Calculated properties

| compound | space group | case | experimental value | functional | remark | result |
|---|---|---|---|---|---|---|
| GeSi₂ | Imma, No. 74 | at 3 GPa | - | DFT-LDA | doubtful | electron effective mass 0.28 m₀ |
| ordered ZnTe₀.₅Se₀.₅ | P4̄m2, No. 115 | - | ZnTe0.5Se0.5 (alloy, F-43m): band gap 2.12 eV | HSE06@PBE | - | calculated E_g (direct) 1.695 eV |
| Nb2C | Pnma | -1.6% uniaxial strain along [010] | - | DFT (PBEsol) | - | volume 14 Å^3/atom |
| WO3 | P4/nmm | +0.75% biaxial strain in the (001) plane | unstrained WO3 (P4/nmm): volume 13.83 Å³/atom (diffraction) | PET-OMat-S (machine-learned potential) | doubtful | volume 15 Å^3/atom |
| BaCaFeNbO₆ | F4̄3m, No. 216 | - | - | DFT (PBE) | not the ground state; doubtful | maximum site-projected spin moment 3.788 μ_B |
| HfNb₂N₃ | P3̄m1, No. 164 | - | - | LDA (VWN) | - | electronic DOS in a window of about ±0.2 eV centered on the Fermi energy 0.421 states/eV per atom |
| ordered Ta₁.₅Nb₀.₅O₅ | Pm, No. 6 | +1% uniaxial strain along [010] | - | DFT (PBEsol) | - | calculated E_g (direct) 2.045 eV |
| In2Ga2P3As | R3m | -1.5% uniaxial strain along [0001] | - | rSCAN | - | electron effective mass 0.15 m₀ |
| Cd₂SeSO₈ | Amm2, No. 38 | +1.6% biaxial strain in the (001) plane, other dimensions held | - | DFT (PBE) | - | electron effective mass 0.40 m₀ |
| La₂ScTiO₆ | P4/mmm, No. 123 | - | - | MACE-MPA-0 (machine-learned potential) | without LO-TO splitting | highest Γ-point phonon frequency 673 1/cm |
| rock-salt sodium fluoride | - | - | band gap 11.5 eV | HSE06@PBE | - | calculated electronic band gap 8.7 eV |
| zinc-blende aluminium phosphide | F4̄3m, No. 216 | -1.5% uniaxial strain along [110] | - | GFN1-xTB (tight binding) | - | energy relative to the unstrained structure 1.554 meV per atom; axial stress under uniaxial loading (tensile positive) -1.574 GPa |
| Ta₂CS | Amm2, No. 38 | +0.8% biaxial strain in the (001) plane | - | DFT (PBEsol) | - | lattice constant a 6.178 Å; unit-cell parameter b 9.519 Å; lattice parameter c 5.840 Å; ρ_calc 11.78 g/cm³; mean NN distance 2.175 Å; min. C–1NN distance 2.009 Å |
| Ag₃Fe₃CrO₈ | C2/m, No. 12 | - | - | PBE+U | - | formation energy per atom -1.4 eV/atom |
| Na2PdC2 | P-3m1 | at 10 GPa | - | optB88-vdW | - | electron effective mass 0.18 m₀ |
| MgCdCu2O4 | Pm | Pm order with 46% unlike pairs | - | WC | - | electronic DOS in a window of about ±0.4 eV centered on the Fermi energy 0.632 states/eV per atom; maximum site-projected spin moment 0.005 μ_B |
| MgCdZn₂Te₄ | Cm, No. 8 | -0.75% biaxial strain in the (001) plane | - | DFT (PBEsol) | - | calculated electronic band gap 1.2 eV |
| Ca₂ZnN₂ | I4/mmm, No. 139 | on the lattice of Sr2ZnN2 | - | DFT (PBEsol) | - | lowest optical phonon frequency at Γ (imaginary shown as negative) 77.99 1/cm |
| metallic lead (Pb) | Fm3̄m, No. 225 | at 1 GPa | Pb (Fm-3m) at ambient pressure: volume 30.33 Å³/atom (diffraction) | PET-OMAD-S (machine-learned potential) | - | volume 29 Å^3/atom |
| GeSi₂C₂Sn | Cm, No. 8 | -2% uniaxial strain along [001] | - | DFT (PBEsol) | - | lattice constant a 11.42 Å; unit-cell parameter b 3.469 Å; lattice parameter c 4.962 Å; ρ_calc 5.023 g/cm³; mean NN distance 2.015 Å; min. Si–1NN distance 1.885 Å |
| VGaP | P6̄2m, No. 189 | on the lattice of TaGaP | - | DFT-LDA | - | electronic DOS in a window of about ±0.2 eV centered on the Fermi energy 0.832 states/eV per atom |
| PdVSi₂ | Pmc2₁, No. 26 | - | - | PET-OMat-S (machine-learned potential) | - | G_Hill 63.04 GPa; Young's modulus (Voigt–Reuss–Hill average) 165.7 GPa; polycrystalline Poisson's ratio ν (Hill average) 0.314; polycrystalline longitudinal sound velocity 6.155 km/s; transverse elastic wave velocity in the polycrystal 3.204 km/s; Debye temperature Θ_D from the average sound velocity 438.4 K |
| ordered Hf₀.₂Zr₀.₈N | C2/m, No. 12 | +4.5% shear strain between [010] and [100] | - | DFT (r2SCAN) | - | electronic DOS in a window of about ±0.2 eV centered on the Fermi energy 0.325 states/eV per atom; energy relative to the unstrained structure 15.61 meV per atom; shear stress 9.339 GPa |
| TiTaSi | Pnma, No. 62 | - | - | WC | - | calculated electronic band gap 0.0 eV |
| Cr₃MoO₁₂ | P4, No. 75 | - | - | DFT (PBE) | - | ρ_calc 3.179 g/cm³; mean NN distance 1.699 Å; lattice constant a 4.807 Å; lattice parameter c 10.04 Å; Cr-site bond length averaged over the 5 nearest neighbours 1.757 Å |
| CuRu₃Al₂ | P3̄m1, No. 164 | - | - | PET-OMat-S (machine-learned potential) | - | formation energy per atom -0.3 eV/atom |
| HfSi2O6 | C2 | - | - | DFT (PBEsol) | - | calculated electronic band gap 5.0 eV |
| chalcopyrite CuInSe2 | I-42d | +1.5% biaxial strain in the (001) plane | unstrained CuInSe2 (I-42d): volume 24.30 Å³/atom (293 K, diffraction) | PBE+D3 | - | volume 25 Å^3/atom |
| MgS | P63mc | started as P63mc | MgS (Fm-3m): volume 17.61 Å³/atom (diffraction) | PET-OMAD-S (machine-learned potential) | - | volume 23 Å^3/atom |
| titanium orthosilicate (TiSiO₄) | F4̄3m, No. 216 | at 1.5 GPa | - | hybrid DFT (HSE06) | - | calculated E_g (direct) 6.242 eV |
| B2 MgPd | - | - | - | PET-MAD-S 1.6 (machine-learned potential) | - | formation energy per atom -0.7 eV/atom |
| GaScO₃ | P3m1, No. 156 | - | - | PBE+D3(BJ) | doubtful | hole eff. mass (directional harmonic avg.) 1.008 m₀ |